compound, space group, case, functional, remark, result, expt.
NbSi4Ta2Ti, "Pmm2, orthorhombic", -, optB88-vdW, -, DOS near E_F (about ±0.2 eV) 0.469 states/eV per atom, -
FLi, "F-43m, cubic", -, r2SCAN+D3(BJ), -, heat of formation -3.11 eV/atom, "FLi (cubic, Fm-3m): formation enthalpy = -612.1 kJ/mol (298 K)"
BaHf2O6Sr, "Amm2, orthorhombic", -, WC, doubtful: it includes the strain energy of another functional's geometry, heat of formation -3.57 eV/atom, -
B2 AlRh, -, -, r²SCAN, -, DOS near E_F (about ±0.2 eV) 0.241 states/eV per atom; average Fermi velocity 6.085 10⁵ m/s; isotropic shear modulus μ (Hill approximation) 106.3 GPa; VRH Young's modulus 274.0 GPa; C11 330.9 GPa; C12 158.6 GPa, -
CW, "Cmcm, orthorhombic", -3.6% uniaxial strain parallel to [100], SevenNet-l3i5 (machine-learned potential), -, strain energy 18.44 meV per atom; uniaxial stress (tension positive) -15.50 GPa, -
B2CoFe, "I-4m2, tetragonal", +2% uniaxial strain parallel to [100], GGA-PBEsol, -, DOS near E_F (about ±0.2 eV) 0.577 states/eV per atom; spin polarisation near the Fermi level -45.08 %; highest spin magnetic moment among all atomic sites 1.523 μB; strain energy 3.049 meV per atom; uniaxial stress (tension positive) 6.275 GPa, -
BrSSb, "Pnma, orthorhombic", +0.75% biaxial strain parallel to (001), HSE06@PBE, -, calculated bandgap 2.28 eV, unstrained BrSSb (Pnma): band gap = 2.22 eV
ordered InP0.8As0.2, "I-4m2, tetragonal", -1.5% biaxial strain parallel to (001), r²SCAN, -, mean atomic volume 25.9 A^3/atom, -
AgAu2CoSn4, "P2/m, monoclinic", -, GGA-PBE, -, magnetic moment per atom 0.08 μB/atom, -
Ge2NbSi2Zr, "C2, monoclinic", -, GGA-PBE, -, heat of formation -0.47 eV/atom, -
CaO6Sn2Sr, "Fm-3m, cubic", -, r²SCAN, -, mean atomic volume 13.2 A^3/atom, -
cubic SZn, -, -, LDA, -, effective mass of electrons 0.17 m_0, electron mass = 0.2 m_e (infrared cyclotron resonance in pulsed fields)